{"compound": "Pd2Ni2SiGe3", "space_group": "Pm", "method": "PET-OMat-S (machine-learned potential)", "volume [Å³/atom]": 14.8}
{"compound": "MgCdHF3", "space_group": "Cmcm", "system": "at 3 GPa", "method": "PET-OMat-S (machine-learned potential)", "volume [Å³/atom]": 12.5}
{"compound": "TiAs (titanium arsenide)", "space_group": "F-43m", "method": "PBE", "volume [Å³/atom]": 23.9}
{"compound": "ScZn2Te3Cl", "space_group": "P-6m2", "method": "PBEsol", "volume [Å³/atom]": 23.2}
{"compound": "Nb2TiVS8", "space_group": "Cm", "system": "+2% biaxial strain in the (001) plane", "method": "PET-OMat-S (machine-learned potential)", "volume [Å³/atom]": 22.5}
{"compound": "K2NaScF6", "space_group": "P4/mmm", "system": "+0.8% biaxial strain in the (110) plane", "method": "PET-OMat-S (machine-learned potential)", "volume [Å³/atom]": 16.3, "observed": "unstrained K2NaScF6 (Fm-3m): volume 15.20 Å³/atom (diffraction)"}
{"compound": "B1 germanium carbide", "method": "LDA", "volume [Å³/atom]": 9.9}
{"compound": "Cu2BrI", "space_group": "P3m1", "method": "GFN1-xTB (tight binding)", "volume [Å³/atom]": 27.3}
{"compound": "ZrTiO4", "space_group": "I-4m2", "system": "+1% biaxial strain in the (001) plane", "method": "LDA", "volume [Å³/atom]": 12.6}
{"compound": "Na3In", "space_group": "Fm-3m", "method": "WC", "volume [Å³/atom]": 28.8}
{"compound": "WMoC", "space_group": "Pnc2", "method": "PBEsol", "volume [Å³/atom]": 12.3}
{"compound": "HfSiO4 (hafnium silicate)", "space_group": "I4_1md", "method": "LDA", "volume [Å³/atom]": 9.9, "observed": "HfSiO4 (I41/amd): volume 10.73 Å³/atom (diffraction)"}
{"compound": "As2Te3 (arsenic telluride)", "space_group": "C2/m", "method": "PET-MAD-S 1.6+D3(BJ) (machine-learned potential)", "volume [Å³/atom]": 29.3, "observed": "volume 28.25 Å³/atom (diffraction)"}
{"compound": "α-quartz silica", "space_group": "P3_221", "system": "+2.4% biaxial strain in the (0001) plane", "method": "Tersoff (force field)", "volume [Å³/atom]": 14.0, "observed": "unstrained SiO2 (P3121): volume 12.62 Å³/atom (diffraction)"}
{"compound": "Pb2RuNbO6", "space_group": "I4/m", "method": "PBE", "volume [Å³/atom]": 13.0}
{"compound": "GeSnO4", "space_group": "P2_1/c", "system": "-0.8% biaxial strain in the (001) plane", "method": "rigid-ion Morse (force field)", "volume [Å³/atom]": 10.5}
{"compound": "NaBi3", "space_group": "Pm-3m", "method": "r2SCAN", "volume [Å³/atom]": 30.0}
{"compound": "Nb2P5", "space_group": "Pnma", "method": "SevenNet-0 (machine-learned potential)", "volume [Å³/atom]": 16.1}
{"compound": "ErZnPb", "space_group": "F-43m", "system": "+3% biaxial strain in the (001) plane", "method": "SevenNet-l3i5 (machine-learned potential)", "remark": "not the ground state", "volume [Å³/atom]": 25.4}
{"compound": "MoSTe", "space_group": "P-3m1", "method": "vdW-DF", "volume [Å³/atom]": 24.4}
{"compound": "CuCl", "space_group": "P4/nmm", "method": "LDA", "volume [Å³/atom]": 17.0, "observed": "CuCl (P63mc): volume 21.25 Å³/atom (diffraction)"}
{"compound": "cubic barium titanate", "system": "+1% biaxial strain in the (001) plane", "method": "PET-OMat-S (machine-learned potential)", "volume [Å³/atom]": 13.3, "observed": "unstrained BaTiO3 (Pm-3m): volume 12.86 Å³/atom (diffraction)"}
{"compound": "Ni (nickel)", "space_group": "P6_3/mmc", "method": "PBE", "volume [Å³/atom]": 10.9, "observed": "Ni (Fm-3m): volume 10.94 Å³/atom (diffraction)"}
{"compound": "Sn2GeSi3N8", "space_group": "C2", "system": "+1.6% biaxial strain in the (001) plane", "method": "PBE", "volume [Å³/atom]": 12.0}